Within r²SCAN, NTi(0 0 1) (6.3 Å film) is found to have a work function of 2.79 eV. When NTi (Fm-3m) is measured, the work function is 3.9 eV (device electrode).
Within PBE, a (100) film of O<sub>2</sub>Ru (about 11 Å thick, with Se for the outermost O) is found to have a work function of 5.10 eV.
Within LDA, cubic NaTh<sub>3</sub>(1 1 1) [Pm-3m] (14.3 Å film) is found to have a work function of 3.65 eV.
tetragonal Ga<sub>2</sub>S<sub>2</sub>Te(1 0 0) [I4<sub>1</sub>md] (10.8 Å film) was studied in PBE (remark: doubtful: the cell's symmetry or starting geometry may have kept it from a lower structure), where its work function equals 5.44 eV.
Within PBE, tetragonal NbSi<sub>4</sub>W(0 0 1) [I4<sub>1</sub>/amd] (8.0 Å film) is found to have a work function of 4.29 eV.
Within PBE, tetragonal CaFe<sub>2</sub>P<sub>2</sub>(1 0 1) [I4/mmm] (3.6 Å film) (remark: doubtful) is found to have a work function of 4.61 eV.
Within PBE, a (001) film of CNb (about 11 Å thick, with Ti for the outermost Nb) is found to have a work function of 3.92 eV.
Within PBEsol, a (11-20) film of AgCd (about 8 Å thick, with Cu for the outermost Ag) is found to have a work function of 4.15 eV.
1T-PtTe<sub>2</sub>(11-20) (6.1 Å film) was studied in PBEsol, where its work function equals 4.96 eV. As measured, PtTe2 (1T, P-3m1) has a work function of 4.65 eV (single crystal, (001) face, ultraviolet photoelectron spectroscopy).
Within r²SCAN, a (111) film of GdPt<sub>3</sub> (about 9 Å thick) is found to have a work function of 4.19 eV.
Within PBEsol, orthorhombic MgO<sub>4</sub>Zn<sub>3</sub>(0 1 0) [Amm2] (3.9 Å film) (remark: doubtful: the cell's symmetry or starting geometry may have kept it from a lower structure) is found to have a work function of 5.64 eV.
Within LDA, a sheet of 2H-S<sub>2</sub>V (4 layers) (remark: doubtful) is found to have a work function of 6.20 eV.
hexagonal LiPt(11-20) [P-6m2] (5.5 Å film) was studied in PBEsol (remark: doubtful), where its work function equals 4.16 eV.
A sheet of CS<sub>2</sub>Ta<sub>2</sub> was studied in PBEsol, where its work function equals 5.51 eV.
The (010) surface of Pt2Mo-type VNi2 [Immm] (8.8 Å film) was studied in PBEsol, where its work function equals 4.61 eV.
orthorhombic NiPtSi<sub>2</sub>(1 0 0) [Pmn2<sub>1</sub>] (14.0 Å film) was studied in PBEsol, where its work function equals 4.91 eV.